Li2TaNbO6 (space group Amm2) | HSE06@PBE | theoretical lowest direct bandgap 5.401 eV
As (space group Cmce, No. 64), freestanding sheet, number of layers: 2 | LDA | theoretical lowest direct bandgap 0.359 eV [expt.: bulk As (black arsenic, Cmce): band gap 0.3 eV (direct, bulk)]
Cd₂AsBr(112̄0) (space group P3m1, No. 156), 4.4 Å thick film | HSE06 | theoretical lowest direct bandgap 2.999 eV
Li2TaSbO6 (space group R-3), (11-20) surface, 7.8 Å film | PW91 | theoretical lowest direct bandgap 1.971 eV
Na₃Ag₂F₅(010) (space group Immm, No. 71), 9.7 Å thick film | PBE | theoretical lowest direct bandgap 1.508 eV
AgNO2 (space group Imm2) | HSE06@PBE | theoretical lowest direct bandgap 3.292 eV
ordered AlP₀.₅As₀.₂₅Sb₀.₂₅(112̄0) (space group R3m, No. 160), 4.0 Å thick film | HSEsol | theoretical lowest direct bandgap 2.605 eV
ordered WS₁.₅Se₀.₅ (space group Cm, No. 8), freestanding sheet, layer number N = 1 | HSE06 | theoretical lowest direct bandgap 2.438 eV
Si₃GeSn₂(100) (space group Imm2, No. 44), 6.2-Å-thick slab passivated with hydrogen | PBE | theoretical lowest direct bandgap 0.898 eV
ordered Cd₀.₅Zn₀.₅Se(112̄0) (space group R3m, No. 160), 6.3 Å thick film | HSE06@PBE | theoretical lowest direct bandgap 2.454 eV [expt.: bulk Cd0.5Zn0.5Se (alloy, F-43m): band gap 2.1 eV (experimental value quoted from Adachi's 2009 compilation)]
wurtzite CdSe(112̄0), 8.6 Å thick film | HSE06 | theoretical lowest direct bandgap 2.501 eV [expt.: bulk CdSe (P63mc): band gap 1.74 eV (300 K)]
ZrGeTe4 (space group Cmc21), (110) surface, 3.8 Å film | PBEsol | theoretical lowest direct bandgap 1.173 eV
Cd₂Sn₃O₈(100) (space group C2/m, No. 12), 10.6 Å thick film | PBE0@PBE | theoretical lowest direct bandgap 4.031 eV
GeBrI (space group P3m1, No. 156), freestanding sheet, number of layers: 2 | HSE06@PBE | theoretical lowest direct bandgap 2.982 eV
In2PAs (space group P3m1), (11-20) surface, 6.4 Å film | PBE | theoretical lowest direct bandgap 1.289 eV
ordered InSe₀.₅S₀.₅ (space group P3̄m1, No. 164), freestanding sheet, layer number N = 1 | HSE06@PBE | theoretical lowest direct bandgap 2.530 eV
ordered Ge₀.₅Si₀.₅O₂ (space group C222₁, No. 20) | HSE06@PBE | theoretical lowest direct bandgap 6.125 eV
Ta2O5 (space group Cmmm), (010) surface, 12.9 Å film | PBE0@PBE | theoretical lowest direct bandgap 4.510 eV [expt.: bulk Ta2O5 (Amm2): band gap 4.0 eV (powder, diffuse reflectance)]
ordered Mg₀.₄Cd₀.₂Zn₀.₄S(112̄0) (space group R3m, No. 160), 5.9 Å thick film | HSEsol | theoretical lowest direct bandgap 3.611 eV
ordered InP₀.₂As₀.₈(100) (space group I4̄, No. 82), 9.6 Å thick film | PBEsol | theoretical lowest direct bandgap 1.018 eV
marcasite-type OsP₂ (space group Pnnm, No. 58) | HSE06 | theoretical lowest direct bandgap 1.884 eV
Ge₃STe₂ (space group Cm, No. 8) | PBEsol | theoretical lowest direct bandgap 0.433 eV
Sb₂Te₃ (space group R3̄m, No. 166), freestanding sheet, number of layers: 2 | HSE06 | theoretical lowest direct bandgap 0.626 eV
MgGeSi2O6 (space group R3), sheet, 1 layer | HSE06@PBE | theoretical lowest direct bandgap 4.717 eV
ordered In₀.₅Ga₀.₅P(110) (space group Pmn2₁, No. 31), 7.1 Å thick film | PBE0@PBE | theoretical lowest direct bandgap 2.235 eV [expt.: bulk In0.5Ga0.5P (alloy, F-43m): band gap 1.98 eV]
ordered HgSe₀.₅Te₀.₅(112̄0) (space group P3m1, No. 156), 8.9 Å thick film | PBEsol | theoretical lowest direct bandgap 0.763 eV
B1 AlN(110), 4.3 Å thick film | LAK (remark: doubtful: the gap is so narrow that the bands may be crossed or inverted) | theoretical lowest direct bandgap 0.142 eV [expt.: AlN (F-43m): smallest direct gap 5.93 eV (film, spectroscopic ellipsometry)]
ordered Ga₀.₂₅Al₀.₇₅As(112̄0) (space group P3̄m1, No. 164), 5.6 Å thick film | PBE (remark: doubtful: the gap is so narrow that the bands may be crossed or inverted) | theoretical lowest direct bandgap 0.233 eV [expt.: bulk Ga0.25Al0.75As (alloy, F-43m): smallest direct gap 2.42 eV (300 K, Schottky barrier photoresponse)]
wurtzite ZnTe(112̄0) (space group P6₃mc, No. 186), 4.4 Å thick film | HSE06@PBE | theoretical lowest direct bandgap 3.460 eV [expt.: ZnTe (P63mc): optical gap 3.13 eV (nanostructure, 1.5 nm, (11-20) face, UV-Vis absorption)]
ordered In₀.₅Al₀.₅YN₂ (space group P3m1, No. 156) | HSE06@PBE | theoretical lowest direct bandgap 2.086 eV
baddeleyite-type TiO₂(010), 4.9 Å thick film | PBE | theoretical lowest direct bandgap 2.871 eV [expt.: bulk TiO2 (anatase, I41/amd): smallest direct gap 3.5 eV]
Li₃AlGa₂S₃Se₃ (space group Cm, No. 8) | HSE06@PBE | theoretical lowest direct bandgap 1.898 eV